At the DFT-r2SCAN level, Ta4NiH5 in I-4m2 shows a calculated band gap of 0.00 eV.

At the DFT-r2SCAN level, LaOsIr2Al2 in Cmmm (remark: the magnetic order is undecided) shows a net moment of 0.00 μB per atom.

According to DFT-PBEsol, Au2 Ca1 in I4/mmm has a volume of 20.5 Å³ per atom. In experiments on Au2 Ca1 (Imma), the volume is 21.88 Å³/atom (diffraction).

At the r2SCAN+rVV10 level, Ge1 Se2 Sr1 in Cc shows a calculated band gap of 1.72 eV.

According to isotropic Eliashberg theory in PBEsol, H1 Pd1 in P42/mmc has a superconducting temperature by isotropic Eliashberg theory of 0.7 K. When H1 Pd1 (Fm-3m) is measured, the superconducting temperature is 9 K (approximate, H/Pd about 1).

At the rev-vdW-DF2 level, Li1 O1 Zn1 in R-3m shows an energy of formation of -1.34 eV per atom.

At the DFT-r2SCAN level, Al4 Ga5 Rb3 in I-4m2 shows a volume of 25.3 Å³ per atom.

At the r2SCAN+rVV10 level, BaMgSe2 in Cmc21 shows a density of 4.14 g/cm³, an energy above competing phases of 130 meV/atom and a cohesive energy of 4.17 eV/atom.

At the r2SCAN+rVV10 level, Ac1 Au1 Bi2 in I4/mmm shows a net moment of 0.00 μB per atom.

According to DFT-r2SCAN, rhombohedral PbZrO3 in R3m has an electronic permittivity by r2SCAN of 5.42. Experiment gives PbZrO3 (Pbam) an electronic permittivity of 4.8.

According to r2SCAN+D4, Hf1 Sb1 Te1 in P4/nmm has a density of 9.52 g/cm³, an energy above competing phases of 208 meV/atom and a states at Fermi level of 0.43 per eV per atom.

According to r2SCAN+D4, F1 N1 Si1 in Pca21 has a density of 2.96 g/cm³ and an energy above competing phases of -19 meV/atom.